Calculated properties

| Crystal | Symmetry | System | Theory | Remark | Result | measured |
|---|---|---|---|---|---|---|
| Zn3N2 | Ia-3 | Fe substituting for Zn, 1 in 24 | HISS | - | calculated widest gap near the Fermi level 1.644 eV; calculated gap between filled and empty levels 1.644 eV; net spin moment of the cell 4 μB; largest spin moment on one atom 3.357 μB | Zn3N2 (Ia-3): optical gap 1.28 eV (film, optical transmission) |
| triclinic K$_{3}$H$_{2}$GeNO$_{3}$ | P$\bar{1}$, #2 | Ga dopant on a Ge site (Ga$_{\mathrm{Ge}}$), 1 in 4 | r2SCANh | - | calculated widest gap near the Fermi level 2.671 eV; calculated gap between filled and empty levels 1.823 eV; net spin moment of the cell 1 μB; largest spin moment on one atom 0.479 μB | - |
| V2Ru | P-3m1 | (10-10) surface, 10.7 Å film | DFT-r2SCAN | - | mean distance to the nearest neighbour 2.409 Å; distance between the film's outermost nuclei 9.148 Å; shortest distance between two atoms 2.289 Å | - |
| monoclinic Ga$_{2}$Se$_{3}$ | C2/m, #12 | - | PBEsol+D3 | - | calculated widest gap near the Fermi level 1.083 eV; calculated gap between filled and empty levels 1.083 eV | Ga2Se3 (phase not stated): band gap 1.9 eV |
| hexagonal CoAl$_{3}$ | P6$_{3}$/mmc, #194 | (0001) face, 3.7 Å film | r2SCAN+rVV10 | - | work function 3.98 eV | - |
| HfMoSn$_{2}$Se$_{8}$ | - | Ga dopant on a Sn site (Ga$_{\mathrm{Sn}}$) in a sheet, 1 in 6 | MS1 | doubtful: the cells may differ in a second way, such as a distortion that only some of them made, so their differences needn't come from the stated change | work function 5.59 eV | - |
| MnCo8 | I4/mmm | (001) surface, 3.5 Å film | DFT-HSE06 | - | calculated band gap 0.00 eV | - |
| Ni8In2Bi | P4/mmm | Pt substituting for Ni (site 2 of 3), 1 in 32 | DFT-PBEsol | - | density of states within about 0.4 eV of the Fermi level 1.026 states/eV per atom | - |
| MoN | P3m1 | Re substituting for Mo, 1 in 18 | DFT-HSE06 | - | density of states within about 0.4 eV of the Fermi level 0.413 states/eV per atom | - |
| tetragonal Ru$_{2}$Al$_{3}$ | I4/mmm, #139 | As dopant on an Al site (As$_{\mathrm{Al}}$) (next to 9 Al and 5 Ru), 1 in 27 | DFT-HSE06 | - | substitution energy 0.32 eV | - |
| monoclinic InGa$_{6}$As$_{6}$Sb | Cm, #8 | neutral In antisite on the Ga site (In$_{\mathrm{Ga}}$) (site 1 of 6), 42-atom cell, from the pure elements | r2SCAN+rVV10 | doubtful: it includes the strain energy of another functional's geometry | formation energy 0.47 eV | - |
| tetragonal MgVO$_{2}$ | I4$_{1}$/amd, #141 | Sr dopant on a Mg site (Sr$_{\mathrm{Mg}}$), 1 in 8 | PBEsol+DMFT | - | largest lasting moment of a d shell in the paramagnet 2.902 μB; largest instantaneous moment of a d shell 2.983 μB | - |
| tetragonal ScFe$_{4}$Si$_{2}$ | P4$_{2}$/mnm, #136 | (001) face, 9.3 Å film | mTASK | - | net magnetic moment 1.51 μB per atom | - |
| orthorhombic Ru$_{4}$SiGe | Pmn2$_{1}$, #31 | - | BEEF-vdW | - | density of states within about 0.4 eV of the Fermi level 0.896 states/eV per atom; energy of mixing from Ru2Si and Ru2Ge in the Pnma structure 8.322 meV/atom | - |
| layered LiMoO$_{2}$ | R$\bar{3}$m, #166 | neutral Li antisite on the Mo site (Li$_{\mathrm{Mo}}$), 28-atom cell, from the pure elements | PET-MAD-S 1.6 (machine-learned potential) | - | formation energy -3.82 eV | - |
| orthorhombic Mg$_{2}$Au$_{3}$Ag$_{3}$ | Immm, #71 | Hg dopant on an Au site (Hg$_{\mathrm{Au}}$) (14-fold site), 1 in 12 | DFT-r2SCAN | - | density of states within about 0.4 eV of the Fermi level 0.272 states/eV per atom | - |